Computed values

Task: estimate the DFT (PBEsol) result for PtRuAl2 (Fm-3m) (on the lattice of PtNiAl2).
Answer: theoretical band gap 0.00 eV

Task: estimate the DFT (r2SCAN) result for Ga2TaZr3 (Fmm2).
Answer: formation energy -0.47 eV/atom

Task: estimate the HSE12s result for GeO8Zr3 (I-42m) ((110) biaxial strain, ε = -1%).
Answer: theoretical smallest direct gap 6.206 eV

Q: What does BEEF-vdW give for NiAl2S4 (C2/m)?
A: The formation energy is -0.88 eV/atom.

Task: estimate the DFT (r2SCAN) result for SrHfO3 (Cmcm) (-1.5% biaxial strain in the (010) plane).
Answer: volume 13.4 Å³/atom

Q: What does SOGGA give for AlIrTa (I4mm)?
A: The resistivity times mean free path, ρλ (in the basal plane) is 11.83 10⁻¹⁶ Ω m² and the resistivity times mean free path, ρλ (along c) is 10.06 10⁻¹⁶ Ω m².

Task: estimate the mBEEF result for AuCuHfIn (F-43m).
Answer: density of states within about 0.2 eV of the Fermi level 0.316 states/eV per atom and mean Fermi velocity 7.425 10⁵ m/s

Task: estimate the PBEsol+SOC result for CCo6In2N (Fm-3m) (remark: doubtful: it includes the strain energy of another functional's geometry).
Answer: energy of mixing from Co3InN and Co3InC in the Pm-3m structure 14.65 meV/atom

Task: estimate the DFT (r2SCAN) result for Ba4MgS5 (R-3m).
Answer: hole mass (harmonic mean over directions) 0.862 m_e

Q: What does vdW-DF3-opt2 give for Ti8Mo2NiPt (I4/mmm) (remark: doubtful: the cell and its end members may not have kept one structure)?
A: The energy of mixing from Ti4MoNi and Ti4MoPt in the P4/mmm structure is -3.042 meV/atom.

Q: What does DFT (PBEsol) give for ScTiRh4Ge4 (Cmmm)?
A: The volume is 16.0 Å³/atom.

Task: estimate the SevenNet-0 (machine-learned potential) result for Ge4SSe2Te (P2/m) (remark: without LO-TO splitting).
Answer: highest zone-center phonon 164 cm-1

Q: What does DFT (LDA) give for 2-MnP4 ((010) biaxial strain, ε = +1%)?
A: The volume is 14.2 Å³/atom.
In the lab, unstrained MnP4 (P-1) shows a volume of 14.61 Å³/atom (diffraction).

Task: estimate the MACE-MPA-0 (machine-learned potential) result for Hg2Pb2SeTe3 (R-3m).
Answer: elastic constant C11 49.23 GPa, elastic constant C12 42.50 GPa, elastic constant C13 33.55 GPa, elastic constant C33 59.66 GPa and elastic constant C44 3.37 GPa

Task: estimate the r2SCAN-L result for Au5Co (Cmmm) (remark: not the ground state).
Answer: volume 17.2 Å³/atom

Q: What does LDA (VWN) give for Fe2Si (P-3m1) ([0001]–[11-20] shear strain: +2.25%)?
A: The magnetic moment is 0.66 μB/atom.

Q: What does hybrid DFT (HSE06) give for BBrCa2N2 (R-3m)?
A: The theoretical smallest direct gap is 4.371 eV.

Task: estimate the hybrid DFT (HSE06) result for FH2MgRb (P4/mmm) (+2.25% axial strain in the [110] direction).
Answer: volume 14.0 Å³/atom

Task: estimate the DFT (LDA) result for In4GaAs5 (I-4) (remark: doubtful: it includes the strain energy of another functional's geometry).
Answer: formation energy -0.22 eV/atom

Task: estimate the DFT (PBEsol) result for C2ScTe2Y3 (P3m1) (remark: without LO-TO splitting).
Answer: highest zone-center phonon 461 cm-1

Q: What does DFT (r2SCAN) give for InSbF6 (C2/m) (+2.25% shear strain between [100] and [010]) (remark: doubtful: the cells may differ in a second way, such as a distortion that only some of them made, so their differences needn't come from the stated change)?
A: The energy relative to the unstrained cell is -0.388 meV/atom.

Task: estimate the PET-OMat-S (machine-learned potential) result for AlCu2S4Tl (I-42m).
Answer: shear modulus (Hill average) 27.23 GPa, Young's modulus (Hill average) 71.74 GPa, elastic constant C11 86.77 GPa, elastic constant C12 55.52 GPa, elastic constant C13 54.41 GPa and elastic constant C33 87.47 GPa

Task: estimate the DFT (LDA) result for Ag2CdTe4Zr (I-42m) (remark: doubtful: it includes the strain energy of another functional's geometry).
Answer: formation energy -0.24 eV/atom

Q: What does vdW-DF3-opt2 give for wurtzite SZn (P6_3mc) ([1-100]–[0001] shear strain: +2.25%)?
A: The lowest optical phonon at the zone centre (negative if imaginary) is 67.25 cm⁻¹.

Task: estimate the DFT (LDA) result for Cd3MgS3Se (P3m1) (at a pressure of 4 GPa).
Answer: volume 22.8 Å³/atom

Task: estimate the DFT (PBEsol) result for V2PdC (R3m).
Answer: volume 11.5 Å³/atom

Q: What does hybrid DFT (HSE06) give for CuSb (Fm-3m)?
A: The theoretical band gap is 0.00 eV.

Q: What does DFT (r2SCAN) give for AgInLaSr (P4mm) (lattice parameters set to SrMgLaIn values)?
A: The density of states within about 0.2 eV of the Fermi level is 0.746 states/eV per atom, the Drude plasma energy (mean over directions) is 3.104 eV, the Drude plasma energy (in the basal plane) is 3.556 eV, the Drude plasma energy (along c) is 1.903 eV, the resistivity times mean free path, ρλ (mean over directions) is 20.94 10⁻¹⁶ Ω m² and the resistivity times mean free path, ρλ (in the basal plane) is 16.33 10⁻¹⁶ Ω m².

Task: estimate the DFT (r2SCAN) result for V2Co (Fmmm).
Answer: volume 12.0 Å³/atom

Q: What does r2SCAN+D3(BJ) give for O3S (P2_1/c) ((010) biaxial strain, ε = +2%) (remark: without LO-TO splitting)?
A: The highest zone-center phonon is 1525 cm-1.

Q: What does r2SCAN+SOC give for Te2V (P-3m1)?
A: The density of states within about 0.2 eV of the Fermi level is 0.746 states/eV per atom, the largest spin moment on one atom is 1.676 μB and the largest orbital moment on one atom, in size is 0.055 μB.

Task: estimate the hybrid DFT (HSE06) result for VW (P-3m1) (3 + 3 superlattice).
Answer: density of states within about 0.4 eV of the Fermi level 0.751 states/eV per atom